Computed values

Formula & Space group & Case & Functional & Remark & Result & experiment \\
\hline
Cs4TlI5 & I4 & - & r2SCAN & - & density 4.060 g cm⁻³; average nearest-neighbour interatomic distance 3.650 angstrom; a 12.06 angstrom; c-axis lattice parameter 7.708 angstrom; average distance between each I atom and its closest neighbour 3.575 angstrom & - \\
orthorhombic Cd$_3$Te$_2$Se & Cmc2$_1$, no. 36 & - & PBEsol & - & mean κ$_{lat}$ (T = 300 K) 4.035 W m⁻¹ K⁻¹; mean phonon thermal conductivity κ$_{ph}$ at room temperature, excluding phonon-isotope scattering 4.069 W m⁻¹ K⁻¹ & - \\
tetragonal ordered Sn$_{0.5}$Ge$_{0.5}$P & I$\bar{4}$2d, no. 122 & - & LDA & - & calculated VBM–CBM gap 0.0 eV & - \\
cubic Ti$_3$SiC & Pm$\bar{3}$m, no. 221 & - & PET-OMat-S (machine-learned potential) & - & polycrystalline longitudinal sound velocity 7.184 km/s; polycrystalline transverse sound velocity 3.475 km/s; θ$_D$ from elastic constants 481.9 K & - \\
triclinic AgGaCl$_3$Br & P1, no. 1 & -1% uniaxial strain along [100] & HISS & - & atomic volume 33 Å³ per atom & - \\
TiP2O6F2 & P-3 & - & SevenNet-l3i5+D3(BJ) (machine-learned potential) & - & incompressibility 23 GPa & - \\
monoclinic Sr$_9$Te$_2$Se & C2/m, no. 12 & - & PBEsol & - & calculated VBM–CBM gap 0.0 eV & - \\
tetragonal CaPt$_3$P & I4mm, no. 107 & - & MACE-MPA-0 (machine-learned potential) & - & C44 39.67 GPa; ν (Hill average) 0.370; polycrystalline longitudinal sound velocity 3.874 km/s; polycrystalline transverse sound velocity 1.761 km/s; θ$_D$ from elastic constants 226.2 K & - \\
orthorhombic LaAu$_2$Pt$_3$ & Cmmm, no. 65 & - & PBEsol & - & incompressibility 168 GPa & - \\
rhombohedral SrCaPt$_3$Zn & R3m, no. 160 & +1.5% uniaxial strain along [1-100] & BEEF-vdW & - & atomic volume 20 Å³ per atom & - \\
monoclinic Ge$_3$S$_2$BrCl & Cm, no. 8 & - & PBEsol & - & calculated VBM–CBM gap 0.7 eV & - \\
tetragonal ordered NbNiSi$_{0.25}$Ge$_{0.75}$ & I4mm, no. 107 & - & r²SCAN+SOC & - & density of states N(E) averaged over approximately E$_F$ ± 0.4 eV 0.693 states/eV per atom & - \\
orthorhombic ordered AlP$_{0.5}$As$_{0.5}$ & Pmc2$_1$, no. 26 & +1.5% uniaxial strain along [100] & PBEsol & without LO-TO splitting & maximum zone-center phonon frequency (no LO-TO splitting) 421 1/cm & - \\
tetragonal LiLa$_2$AuO$_2$Se$_2$ & P$\bar{4}$m2, no. 115 & +1.6% biaxial strain in the (001) plane & r2SCAN & - & atomic volume 20 Å³ per atom & - \\
hexagonal MoSiC$_2$ & P6$_3$mc, no. 186 & - & r2SCAN & - & atomic volume 12 Å³ per atom & - \\
monoclinic Li$_2$Mg$_2$TlGaO$_6$ & C2, no. 5 & +0.75% biaxial strain in the (001) plane & HSE06 & - & calculated VBM–CBM gap 3.1 eV & - \\
trigonal TiPtS$_3$Se & P3m1, no. 156 & - & rVV10 & - & density of states N(E) averaged over approximately E$_F$ ± 0.2 eV 0.284 states/eV per atom; modulus of rigidity (Hill average) 26.12 GPa; Hill Young's modulus E$_H$ 65.64 GPa; C11 137.0 GPa; C12 40.21 GPa; C13 22.01 GPa & - \\
rhombohedral Ta$_2$IrCo$_3$ & R$\bar{3}$m, no. 166 & - & WC & - & density of states N(E) averaged over approximately E$_F$ ± 0.2 eV 1.315 states/eV per atom; degree of spin polarisation around E$_F$ -40.94 %; largest atomic spin magnetic moment 0.703 Bohr magnetons & - \\
Cs2K2OCl2 & I4/mmm & - & SevenNet-l3i5 (machine-learned potential) & - & modulus of rigidity (Hill average) 9.45 GPa; Hill Young's modulus E$_H$ 24.06 GPa; C11 32.83 GPa; C12 12.02 GPa; C13 9.41 GPa; C33 31.51 GPa & - \\
trigonal Ru$_3$P$_2$ & P$\bar{3}$m1, no. 164 & - & rSCAN & - & density of states N(E) averaged over approximately E$_F$ ± 0.2 eV 0.469 states/eV per atom & - \\
tetragonal Hf$_3$NbC$_2$N$_2$ & P4/mmm, no. 123 & - & PET-OMat-S (machine-learned potential) & - & E$_{form}$ -1.3 eV per atom & - \\
aluminum nitride & - & -1.6% biaxial strain in the (11-20) plane & LDA & - & atomic volume 10 Å³ per atom & unstrained AlN (P63mc): volume 10.43 Å³/atom (diffraction) \\
MnRhPtZn & F-43m & - & r2SCAN & - & atomic volume 14 Å³ per atom & - \\
hexagonal Nb$_4$B$_2$SnAs & P$\bar{6}$m2, no. 187 & - & SevenNet-l3i5 (machine-learned potential) & - & C44 71.33 GPa; ν (Hill average) 0.326; polycrystalline longitudinal sound velocity 5.276 km/s; polycrystalline transverse sound velocity 2.679 km/s; θ$_D$ from elastic constants 356.2 K & - \\
TiIrAgCu & F-43m & - & vdW-DF2 & - & atomic volume 16 Å³ per atom & - \\
Ta4CuAgAl6 & C2/m & - & r2SCAN & - & average distance from the Ta site to its 12 nearest neighbors 2.825 angstrom & - \\
tetragonal BaMgSi$_3$ & I$\bar{4}$m2, no. 119 & - & HISS & - & lowest zone-center optical phonon frequency (negative if imaginary) 119.2 1/cm & - \\
tetragonal InGa$_2$P$_2$As & I$\bar{4}$m2, no. 119 & at 1.5 GPa & r2SCAN & without LO-TO splitting & maximum zone-center phonon frequency (no LO-TO splitting) 363 1/cm & - \\
trigonal ordered Sr$_{0.5}$Ca$_{0.5}$AuGa & P$\bar{3}$m1, no. 164 & - & rev-vdW-DF2 & - & atomic volume 23 Å³ per atom & - \\
Mn4Al3Si & P4/mmm & +0.75% biaxial strain in the (001) plane & SCAN+rVV10 & - & magnetization M 1.0 μB per atom & - \\
monoclinic ordered In$_{0.25}$Ga$_{0.5}$Al$_{0.25}$As$_{0.5}$P$_{0.5}$ & P2, no. 3 & - & r2SCAN & - & average distance between P and its 4 nearest neighbours 2.431 angstrom; average distance between As and its 4 nearest neighbours 2.486 angstrom & - \\
Cs2Ag2HfSe2S2 & C2 & - & PBEsol & - & hole effective mass m$_h$* harmonically averaged over directions 0.835 m_e; modulus of rigidity (Hill average) 13.81 GPa; Hill Young's modulus E$_H$ 35.02 GPa; highest phonon frequency at q = 0 for the cell used in the calculation 353.4 1/cm; ΔH$_{mix}$ relative to Cs$_2$Ag$_2$HfSe$_4$ (C222) and Cs$_2$Ag$_2$HfS$_4$ (C222) 1.378 meV/atom; ν (Hill average) 0.268 & - \\